{"compound": "Ta2Ge", "space_group": "I4/mcm", "observed": "Ta2Ge (phase not stated): band gap 0 eV (a metal, no gap)", "method": "DFT-HSE06", "theoretical band gap E_g [eV]": 0.00}
{"compound": "ordered Cd₀.₂₅Zn₀.₇₅O", "space_group": "R3̄m, no. 166", "observed": "Cd0.25Zn0.75O (alloy, P63mc): band gap 2.46 eV (film, near-band-edge luminescence)", "method": "M06-SX", "theoretical band gap E_g [eV]": 2.20}
{"compound": "Ag₃Te₆BrCl₂", "space_group": "P1, no. 1", "system": "at 3 GPa", "method": "HSE03", "theoretical band gap E_g [eV]": 0.00}
{"compound": "Sr3Ru2O7", "space_group": "I4/mmm", "system": "-1% biaxial strain in the (110) plane", "method": "DFT-HSE06", "theoretical band gap E_g [eV]": 0.00}
{"compound": "TlICl6", "space_group": "R-3m", "method": "WC", "theoretical band gap E_g [eV]": 1.68}
{"compound": "PdPtB", "space_group": "P2/m, no. 10", "system": "ε_biax = +2.25% in the (001) plane, all other strains zero", "method": "DFT-HSE06", "theoretical band gap E_g [eV]": 0.00}
{"compound": "Nb₂Mo₃Se₁₀", "space_group": "Cm, no. 8", "system": "(001)-plane biaxial strain: -3.6%", "method": "r2SCAN+D3(BJ)", "theoretical band gap E_g [eV]": 0.00}
{"compound": "AlBN₂", "space_group": "P3m1, no. 156", "method": "GW (G₀W₀@LDA)", "theoretical band gap E_g [eV]": 5.81}
{"compound": "Bi₂Se₂Te", "space_group": "R3m, no. 160", "observed": "Bi2Se2Te (alloy, R-3m): band gap 0.25 eV (ARPES at 10-80 K)", "method": "HISS+SOC", "theoretical band gap E_g [eV]": 0.20}
{"compound": "TaTiCo₂", "space_group": "P4/mmm, no. 123", "system": "-1.5% axial strain in the [001] direction", "method": "DFT-PBEsol", "theoretical band gap E_g [eV]": 0.00}
{"compound": "SnHg₂ZnTe₄", "space_group": "R3m, no. 160", "method": "DFT (LDA)", "theoretical band gap E_g [eV]": 0.00}
{"compound": "TaMoS2Se2", "system": "sheet, +1% uniaxial strain along a shortest lattice vector", "method": "WC", "theoretical band gap E_g [eV]": 0.00}
{"compound": "ordered Mg₀.₂₅Zn₀.₇₅Se₀.₇₅Te₀.₂₅", "space_group": "R3m, no. 160", "method": "DFT-PBEsol", "theoretical band gap E_g [eV]": 0.68}
{"compound": "Pb₄CdS₄Te", "space_group": "I4/m, no. 87", "method": "DFT (LDA)", "theoretical band gap E_g [eV]": 0.51}
{"compound": "TiVB₆", "space_group": "Cm, no. 8", "method": "DFT-HSE06", "theoretical band gap E_g [eV]": 0.00}
{"compound": "Zn3HgSSe3", "space_group": "Pm", "method": "DFT-HSE06", "theoretical band gap E_g [eV]": 1.58}